Calculated properties

When the cubic MgYPdAg(110) surface in F-43m, no. 216 (12.0 Å thick film) is calculated with r2SCAN+D3(BJ), the theoretical band gap is 0.00 eV.
When the trigonal RaCoO<sub>6</sub>At(11-20) surface in P312, no. 149 (10.4 Å thick film) is calculated with r2SCAN+rVV10, the theoretical band gap is 0.44 eV.
We ran HISS on the monoclinic Mg<sub>5</sub>Pt<sub>2</sub>(001) surface in C2/c, no. 15 (11.2 Å thick film) and found that its theoretical band gap is 0.00 eV.
We ran DFT-HSE06 on cubic TiNb<sub>3</sub>Al<sub>12</sub> in Im-3m, no. 229 and found that its theoretical band gap is 0.00 eV.
When tetragonal Cs<sub>2</sub>CdSnTe<sub>4</sub> in I-42m, no. 121 is calculated with DFT-HSE06, the theoretical band gap is 1.79 eV.
When a (001) film of ZrAgAl (about 11 Å thick (on the ordered crystal's own axes), with Cu for the outermost Ag) is calculated with DFT-HSE06, the theoretical band gap is 0.00 eV.
We ran DFT-HSE06 on the monoclinic ZrNbNiP(010) surface in P2<sub>1</sub>/m, no. 11 (7.1 Å thick film) and found that its theoretical band gap is 0.00 eV.
When cubic ScAu<sub>2</sub>Al in Fm-3m, no. 225 is calculated with r2SCAN+D3(BJ), the theoretical band gap is 0.00 eV. In the lab, ScAu2Al (Fm-3m) shows a band gap of 0 eV (a metal, no gap).